Calculated properties

compound; symmetry; functional; volume per atom [A^3/atom]; experiment
HfZrO4; I-4m2; r2SCAN meta-GGA; 14.2; -
TiCl3; Pm-3m; rev-vdW-DF2; 27.4; TiCl3 (R-3): volume = 24.04 Å³/atom (diffraction)
SrFeH8; P2_1/m; DFT (PBE); 8.3; -
CaHI (calcium hydride iodide); P4/nmm; vdW-DF-cx; 22.9; volume = 24.70 Å³/atom (diffraction)
FeThI5Br; P1; r2SCAN+U; 42.5; -
6R-CaGe2; R-3m; r2SCAN+rVV10; 23.1; -
Ca4CoO5; R-3m; r2SCAN+U; 12.8; -
Nb3WO8; P1; r2SCAN meta-GGA; 11.6; -